Simulation summary

When Sc5BN6 [R32] is calculated with MACE-MPA-0 (machine-learned potential) (remark: without LO-TO splitting), the maximum zone-center phonon frequency (no LO-TO splitting) is 736 cm⁻¹. When Al₂GaInN₄ [P-42m, no. 111] (+1.6% [001] uniaxial strain, lateral dimensions fixed) is calculated with LDA, the me* is 0.21 mₑ. We ran PBE on Cd₂CaAs₂ [P-3m1, no. 164] (-1.5% (0001) biaxial strain, out-of-plane dimension fixed) and found that its lowest zone-center optical phonon frequency (negative if imaginary) is 65.37 cm⁻¹. We ran PET-OMat-S (machine-learned potential) on MoAl5 [P6322] (-1% uniaxial strain along [0001]) and found that its atomic volume is 15.3 Å³ per atom. Measurements on unstrained MoAl5 (P6322) find a volume of 15.43 Å³/atom (diffraction). When Nb₂CGe [R-3m, no. 166] (in the Nb₂CSi lattice) is calculated with LDA, the density of states within about 0.2 eV of the Fermi energy is 0.563 states/eV per atom and the average Fermi velocity is 4.784 10⁵ m/s. We ran SevenNet-l3i5 (machine-learned potential) on BaSrRu2O6 [P4/mmm] (remark: without LO-TO splitting) and found that its maximum zone-center phonon frequency (no LO-TO splitting) is 532 cm⁻¹. When Rh₂Sr [Fd-3m, no. 227] is calculated with r2SCAN, the lowest zone-center optical phonon frequency (negative if imaginary) is 78.43 cm⁻¹. When Al₁₂FeCr [Amm2, no. 38] is calculated with PBE, the magnetic moment per atom is 0.00 Bohr magnetons per atom.